First-principles data

MS-B86bl predicts that Au6Si (space group #123) has a density of states within about 0.4 eV of the Fermi level of 0.318 states/eV per atom.

SevenNet-0 (machine-learned potential) gives Ga substituting for Al (next to 2 Co and 6 Fe) in FeCoAl2 (space group Pmma) (1 in 16) a substitution energy of 0.48 eV.

HSE06 hybrid DFT gives MgCd3Ti4N8 (space group #1) a volume of 13.5 Å³ per atom.

DFT-LDA predicts that the (010) surface of NaO (space group Immm) (4.8 Å film) has an electron affinity of 2.19 eV.

DFT (PBEsol) predicts that ErFe2B2 (space group #139) (remark: doubtful) has a density of states within about 0.2 eV of the Fermi level of 1.732 states/eV per atom.

r2SCAN+rVV10 gives a vanadium-for-Ge substitution in orthorhombic copper germanate (1 of 8 replaced) (remark: not the ground state) a calculated widest gap near the Fermi level of 0.686 eV and a calculated gap between filled and empty levels of 0.145 eV. Experimentally, undoped CuGeO3 (orthorhombic chain germanate, Pmma) has a band gap of 3.5 eV (optical absorption).

DFT (PBEsol) predicts that chromium aluminum carbide (space group #166) has a net moment of 0.33 μB per atom.

DFT (PBEsol) predicts that a Hg-for-Tl substitution in GdTlSe2 (space group #166) (1 of 7 replaced) (remark: doubtful) has a net spin moment of the cell of 49 μB and a largest spin moment on one atom of 6.936 μB.

HSE06 hybrid DFT predicts that the (110) surface of SrFe2ZrO6 (space group Pmn21) (8.8 Å film) (remark: not the ground state; doubtful: the cells may be in different spin or electronic states, so their differences needn't come from the stated change) has an electron affinity of 3.24 eV.

HSE06 hybrid DFT predicts that the KAuS3(001) surface (space group #15) (d_slab = 6.9 Å) has a calculated band gap of 2.97 eV.

rev-vdW-DF2 predicts that a Pb-for-Sn substitution in SnZrNb2S8 (space group #156) (1 of 4 replaced) has a density of states within about 0.4 eV of the Fermi level of 0.367 states/eV per atom.

PET-MAD-S 1.6 (machine-learned potential) predicts that the HgZnSSe(010) surface (space group #6) (d_slab = 14.1 Å) has a surface energy of 0.25 J/m².

HSE06 hybrid DFT gives alpha-PbO2-type germanium oxide a lattice constant a of 4.307 Å, a lattice constant b of 5.316 Å, a lattice constant c of 4.761 Å, a density of 6.374 g/cm³, a mean distance to the nearest neighbour of 1.864 Å and a mean distance from Ge to its 6 nearest neighbours of 1.890 Å. As measured, GeO2 (α, tetragonal, P42/mnm) has a density of 6.239 g/cm³ (293 K).

HSE06 hybrid DFT predicts that the Y3Sb2S(11-20) surface (space group #164) (d_slab = 12.5 Å) has a density of states within about 0.2 eV of the Fermi level of 0.273 states/eV per atom.

r2SCAN+rVV10 predicts that a neutral O vacancy (6-fold site) in dicalcium manganate (space group #64) (28 atoms per supercell) (remark: not the ground state) has a net spin moment of the cell of 14 μB and a largest spin moment on one atom of 3.494 μB.

r2SCAN meta-GGA predicts that Ag substituting for Pt (site 1 of 2) in RhPt4Cu7 (space group P-3m1) (6.25% Ag) has a density of states within about 0.4 eV of the Fermi level of 0.522 states/eV per atom.

HSE06 hybrid DFT gives Na2FeSe2 (space group #72) (remark: not the ground state) a largest spin moment on one atom of 3.521 μB.

r2SCAN meta-GGA predicts that a Rh-for-Zn substitution in stannite Cu2ZnGeTe4 (1 of 5 replaced) has a lattice constant a of 6.017 Å, a lattice constant c of 11.96 Å, a mean distance from the doped site to its 4 nearest neighbours of 2.550 Å and a change in volume per atom of -0.617 %.

DFT (PBEsol) predicts that Sr6RhGa2 (space group #189) has a bulk modulus of 27 GPa.

r2SCAN+SOC gives a Cd-for-Au substitution (site 1 of 2) in La2Au3Ag (space group #69) (1 of 18 replaced) (remark: doubtful: it includes the strain energy of another functional's geometry) a substitution energy of 0.61 eV.

r2SCAN meta-GGA gives Sn2Si5C6Ge (space group R3m) a lattice constant a of 3.298 Å and a lattice constant c of 58.59 Å.

HSE06 hybrid DFT predicts that FePSe (space group #14) has a calculated smallest direct gap of 1.198 eV.

MACE-MPA-0 (machine-learned potential) gives Zr5RuFe4 (space group P4/mmm) an energy of formation of -0.27 eV per atom.

r2SCAN meta-GGA gives the Pu2Rh2In(100) surface (space group #127) (d_slab = 3.7 Å) a calculated band gap of 0.00 eV.

DFT (PBEsol) predicts that NiRh7Pd2 (space group #5) has a density of states within about 0.4 eV of the Fermi level of 1.565 states/eV per atom, a spin polarisation near the Fermi level of -0.80 %, a largest spin moment on one atom of 0.233 μB and an energy of mixing from Rh4Pd and Ni4Pd in the Immm structure of 20.06 meV/atom.

SevenNet-0+D3(BJ) (machine-learned potential) gives Ag6SiSO8 (space group I41/amd) an energy of formation of -0.99 eV per atom.

r2SCAN meta-GGA gives InAl3As2Sb2 (space group Cm) a lattice constant a of 15.71 Å, a lattice constant b of 4.266 Å, a lattice constant c of 7.355 Å, a density of 4.466 g/cm³, a mean distance to the nearest neighbour of 2.544 Å and a β of the conventional cell of 117.3 °.

DFT-LDA predicts that a neutral Zr vacancy (site 1 of 2) in Zr6GaAl (space group #187) (24-atom cell, μ_i = μ_i(pure element)) (remark: doubtful: it includes the strain energy of another functional's geometry) has a defect formation energy of 2.32 eV.

rev-vdW-DF2 gives the YIr4Ge6(100) surface (space group #121) (d_slab = 9.9 Å) a density of states within about 0.2 eV of the Fermi level of 0.419 states/eV per atom.

DFT (PBEsol) gives Cr2CO (space group #63) (remark: doubtful: the cells may be in different spin or electronic states, so their differences needn't come from the stated change) a volume of 8.7 Å³ per atom.

DFT (PBEsol) gives a Ge-for-O substitution (1-fold site) in alpha-vanadia (1 of 20 replaced) a lattice constant a of 3.549 Å, a lattice constant b of 11.65 Å, a lattice constant c of 4.409 Å, a mean distance from the doped site to its nearest neighbour of 1.891 Å and a change in volume per atom of 2.453 %.

SevenNet-l3i5 (machine-learned potential) gives the (0001) surface of YBiO3 (space group R-3) (4.9 Å film) a surface energy of 1.18 J/m².